Simulation summary

Sb2S3 [#12], 2D sheet, number of layers: 2 by rVV10 => ionization energy 6.0 eV
W2Mo [#139], (001)-oriented surface, 4.7 Å thin film by DFT (LDA) => density of states within about 0.2 eV of the Fermi level 2.011 states/eV per atom
WMoS3Se [Pm] by PBE+D3(BJ) => lattice constant a 5.515 Å, lattice constant b 3.188 Å, lattice constant c 6.375 Å, density 7.036 g/cm³, mean distance to the nearest neighbour 2.422 Å, β of the conventional cell 106.7 °
CdSb [#61], (010)-oriented surface, 12.4 Å thin film by DFT-PBEsol => electron affinity 4.0 eV
AgCuIn4 [#97] by DFT-PBEsol => density of states within about 0.2 eV of the Fermi level 0.387 states/eV per atom
Zn2SiO4 [Pbam], (010) surface, 9.4 Å film by PBE0 => calculated band gap 4.6 eV; vs measured: bulk Zn2SiO4 (willemite, R-3): band gap 5.4 eV
LaRu2Si2 [I4/mmm] by DFT-PBE => density of states within about 0.2 eV of the Fermi level 0.451 states/eV per atom
SrPbHfTiO6 [#47] by BLYP (remark: doubtful: it includes the strain energy of another functional's geometry) => energy of mixing from Sr2HfTiO6 and Pb2HfTiO6 in the P4/mmm structure -0.695 meV/atom
baddeleyite TiO2, (001)-oriented surface, 10.0 Å thin film by HSE06+D3(BJ)-ATM => ionization energy 8.7 eV; vs measured: TiO2 (P42/mnm): ionisation energy 7.36 eV (single crystal, (001) face, photoelectron spectroscopy)
ordered AlP0.5As0.5 [#31], neutral H in an interstitial position, 32-atom simulation cell by DFT-r2SCAN => calculated widest gap near the Fermi level 1.254 eV, calculated gap between filled and empty levels 0.000 eV
Co2GaAl2 [P3m1], (11-20) surface, 6.0 Å film by DFT-PBEsol => work function 4.8 eV
Fe2PtNi [#47] by EAM (force field) => lowest optical phonon at the zone centre (negative if imaginary) 92.78 cm⁻¹